* CrNbF$_{6}$ (chromium niobium fluoride) (#139), (001) biaxial strain, ε = +3%: DFT-PBE volume 18.5 Å³/atom; vs experimental value: unstrained CrNbF6 (I4/mmm): volume 16.22 Å³/atom (293 K, diffraction)
* GeBiSbS4, sheet, +2% uniaxial strain in its plane, at right angles to a shortest lattice vector: vdW-DF (remark: doubtful) work function 6.35 eV